Simulation summary

At the DFT (r2SCAN) level, Co substituting for Fe (4-fold site) in rhombohedral H₃Fe₂O₃Cl (R3̄m, #166) (1 out of 8) shows a unit-cell parameter a of 6.941 Å, a cell parameter along the c axis of 14.36 Å, a mean distance between the dopant and its 4 nearest neighbours of 2.066 Å and a relative variation of the volume per atom of -0.200 %.
At the DFT (r2SCAN) level, the (100) surface of V2RhGa (I4/mmm) (8.2 Å film) shows a work function Φ of 4.62 eV.
At the DFT (r2SCAN) level, the (110) surface of AuAgCuIn3 (C2/m) (14.1 Å film) shows an average nearest-neighbor distance of 2.684 Å, a film thickness measured between the outermost atomic centers of 12.73 Å and a min. internuclear distance of 2.484 Å.
According to HISS, the (110) surface of NbMnFeAl (F-43m) (6.2 Å film) has a N(E) within ~0.2 eV of EF of 0.280 states/eV per atom, a spin polarization near EF of 45.70 % and a highest spin moment of any atom of 4.061 Bohr magnetons.
According to DFT-PBEsol, the (101̄0) hexagonal Zr₂Ga surface (P6₃/mmc, #194) (film 12.5 angstroms in thickness) has a N(E) within ~0.2 eV of EF of 1.185 states/eV per atom.
According to r2SCAN-L, monoclinic SrScAgTe₃ (P2₁/m, #11) (remark: doubtful: it includes the strain energy of another functional's geometry) has a formation energy of -1.25 eV per atom.
According to DFT (r2SCAN), Pd substituting for Pt in cubic Pt₃Bi₂Se₂ (I2₁3, #199) (1 out of 12) has a unit-cell parameter a of 8.598 Å, a mean distance between the dopant and its 2 nearest neighbours of 2.450 Å and a relative variation of the volume per atom of -0.324 %.
According to DFT-PBEsol, the (101) surface of TiAu4 (I4/m) (13.5 Å film) has a work function Φ of 5.15 eV.
At the RS-DDH level, MgCu2SiS4 (Pmn21) shows a calculated widest gap in the density of states around EF of 3.182 eV and a calculated gap between the highest occupied and lowest unoccupied levels of 3.182 eV. In the lab, it shows a band gap of 3.2 eV (powder, UV/Vis/NIR diffuse reflectance).
At the DFT-PBEsol level, the (110) surface of Zr8N2O3 (C2/m) (11.0 Å film) shows a work function Φ of 3.17 eV.
At the PET-OMat-S (machine-learned potential) level, Pd20Ag3Au (I4/mmm) shows a mean atomic volume of 15.7 Å^3/atom.
According to GAM, the neutral Na vacancy in cubic NaAu₃HfTe₄ (P4̄3m, #215) (supercell size: 36 atoms) has a calculated widest gap in the density of states around EF of 0.646 eV and a calculated gap between the highest occupied and lowest unoccupied levels of 0.000 eV.
At the DFT-PBEsol level, the (001) tetragonal RuPt₂ surface (I4/mmm, #139) (film 11.7 angstroms in thickness) shows a specific surface energy of 1.96 J m⁻².
At the HSEsol level, Zr substituting for La in monoclinic LaY₂AlC (P2/m, #10) (1 out of 6) shows a N(E) within ~0.4 eV of EF of 0.264 states/eV per atom.
According to AM05, hexagonal Sr₂Au₃Ga₆ (P6̄2m, #189) (remark: doubtful: it includes the strain energy of another functional's geometry) has a formation energy of -0.51 eV per atom.
According to HISS, As substituting for P in orthorhombic Pd₂SnP (Pnma, #62) (1 out of 8) has a N(E) within ~0.4 eV of EF of 0.215 states/eV per atom.
According to DFT (r2SCAN), As substituting for Si in trigonal Sn₃Ge₈Si (P3m1, #156) (1 out of 4) has a substitution energy of 0.16 eV.
At the SCAN level, MgCdTe2 (P4/mmm) shows a N(E) within ~0.4 eV of EF of 0.307 states/eV per atom and a mixing energy relative to CdTe and MgTe in the Fm3̄m structure of 9.916 meV/atom.
According to LDA (VWN), rhombohedral Ti₂TaMo₂ (R3̄m, #166) has a N(E) within ~0.2 eV of EF of 1.180 states/eV per atom.
According to HISS, a (100) slab of orthorhombic Co₂Ge (dicobalt germanide) (Pnma, #62) (film 9.9 angstroms in thickness) (remark: doubtful: it includes the strain energy of another functional's geometry) has a specific surface energy of 0.43 J m⁻².
At the DFT (r2SCAN) level, Cd2Cu3Si (P63/mmc) shows a mean atomic volume of 14.6 Å^3/atom.
At the HISS level, the (101) tetragonal Ti₄NiGe₃ surface (I4/mcm, #140) (film 11.0 angstroms in thickness) shows a calculated E_gap of 0.00 eV.
At the DFT-PBEsol level, a 2D sheet of TiBr₂ (titanium dibromide) shows an IP of 4.33 eV.
At the DFT (LDA) level, tetragonal Au₃Ag₂ (P4/m, #83) (remark: doubtful: it includes the strain energy of another functional's geometry) shows a formation energy of -0.03 eV per atom.